We ran r²SCAN on cubic TiO<sub>2</sub> (titanium oxide) in #227 and found that its density is 1.83 g/cm³ and its cohesive energy is 6.64 eV/atom. As measured, TiO2 (phase not stated) has a cohesive energy of 458 kcal/mol (experimental atomization energy). As measured, TiO2 (rutile, P42/mnm) has a density of 4.26 g/cm³ (white pigment).

When (C3N3Cl3)(Cl2)2 in Cm is calculated with PBE+D3, the density is 1.99 g/cm³.

When LiNiVO4 in Imma (element: Li) is calculated with PBE+U, the mean binding energy of the Li is 4.87 eV per atom and the mean voltage for removing all the Li is 4.87 V.

We ran r²SCAN on monoclinic InNSe<sub>2</sub>Th in #11 and found that its energy above competing phases is 8 meV/atom.

When tetragonal Mn<sub>2</sub>VO<sub>6</sub> (manganese vanadium oxide) in #113 is calculated with r2SCAN+U, the formation energy is -2.06 eV/atom.

When tetragonal Mn-Pt-Al compound MnPt<sub>15</sub>Al<sub>4</sub> in #123 is calculated with r²SCAN, the formation energy is -0.68 eV/atom.

When tetragonal KMn<sub>2</sub>NS in #107 is calculated with HSE06, the calculated least direct gap is 2.14 eV.

We ran r2SCAN+D4 on orthorhombic Cl<sub>3</sub>PS in #62 and found that its volume is 30.9 Å³/atom.

We ran r²SCAN on cubic CrAl<sub>2</sub>H<sub>6</sub> (chromium aluminum hydride) in #225 and found that its formation energy is 0.01 eV/atom.

When monoclinic BBa<sub>2</sub>SbSe<sub>5</sub> in #12 is calculated with r2SCAN+rVV10, the formation energy is -1.23 eV/atom.

When orthorhombic H<sub>2</sub>O<sub>5</sub>Sr<sub>3</sub>V<sub>2</sub> in #71 is calculated with r2SCAN linear response, Monte Carlo, the Néel temperature by linear response is 230 K.

We ran r²SCAN on Cu2MnSiS4 in Pmn21 and found that its calculated band gap is 1.66 eV.

We ran r²SCAN on BaSnTeO6 in P312 and found that its formation energy is -1.96 eV/atom.

When trigonal PbWO<sub>4</sub> (lead tungsten oxide) in #152 is calculated with PBE, the magnetic moment is 0.00 μB/atom.

When LiPd2GeAs in I4mm is calculated with the learned potential PET-MAD, at its own relaxed structure and not DFT's, the volume, as a learned potential alone relaxes it is 17.77 Å³ per atom, the formation energy, as a learned potential alone relaxes it is -0.436 eV per atom and the energy above rivals, as a learned potential alone relaxes it is 125 meV per atom.

We ran r2SCANh on tetragonal SrAlPbH (strontium aluminum lead hydride) in #129 and found that its formation energy is -0.44 eV/atom.

When rhombohedral AsLi<sub>5</sub>Te in #166 is calculated with r2SCAN+rVV10, the density is 3.01 g/cm³ and the cohesive energy is 2.91 eV/atom.

We ran PBE on cubic Tl<sub>3</sub>NbS<sub>4</sub> (thallium niobium sulfide) in #217 and found that its formation energy is -0.68 eV/atom.

When MnAs2S4 in C2/c is calculated with r2SCAN+rVV10, the formation energy is -0.38 eV/atom.

We ran r²SCAN on tetragonal Ba<sub>7</sub>Sb<sub>2</sub> (barium antimonide) in #123 (non-spin-polarized) and found that its formation energy is -0.70 eV/atom.

When monoclinic NbVNi<sub>2</sub>B<sub>2</sub> (niobium vanadium nickel boride) in #11 is calculated with r²SCAN, the calculated band gap is 0.00 eV.

We ran HSE06 on rhombohedral TlPaF<sub>6</sub> (thallium protactinium fluoride) in #166 and found that its formation energy is -3.48 eV/atom.

When rhombohedral Cs<sub>3</sub>Bi<sub>2</sub>Cl<sub>9</sub> (cesium bismuth chloride) in #160 is calculated with r2SCAN+rVV10, the volume is 32.3 Å³/atom.

We ran r²SCAN on orthorhombic N<sub>8</sub>Si<sub>6</sub>Sr in #44 and found that its volume is 11.7 Å³/atom. Experimentally, N8Si6Sr (Imm2) has a volume of 11.64 Å³/atom (diffraction).

We ran r2SCAN+rVV10 fit to orders, mean field on Ca2Mn2SnGe in P4mm (transition: Néel) and found that its mean-field Néel temperature by the fit to orders is 992 K.

When rhombohedral LaMg<sub>2</sub>RuO<sub>6</sub> (lanthanum magnesium ruthenium oxide) in #148 is calculated with r2SCAN+rVV10, the density is 4.89 g/cm³ and the cohesive energy is 5.69 eV/atom.

We ran r²SCAN on cubic Li-Ir-Pb compound Li<sub>2</sub>IrPb in #216 and found that its calculated band gap is 0.00 eV.

We ran PBEsol on monoclinic CuN<sub>2</sub>O<sub>6</sub> in #15 and found that its volume is 16.5 Å³/atom. As measured, CuN2O6 (Pmn21) has a volume of 12.92 Å³/atom (diffraction).

We ran r2SCAN+rVV10 on orthorhombic BeCs<sub>2</sub>O<sub>4</sub>Si in #36 and found that its bulk modulus is 48 GPa.

We ran r²SCAN on triclinic CoO<sub>6</sub>SbSr<sub>2</sub> in #2 and found that its formation energy is -2.23 eV/atom.

When hexagonal Li<sub>5</sub>Si (lithium silicide) in #191 is calculated with HSE06, the formation energy is -0.18 eV/atom.

When YbIBr in P3m1 is calculated with r2SCAN+rVV10, the formation energy is -1.96 eV/atom.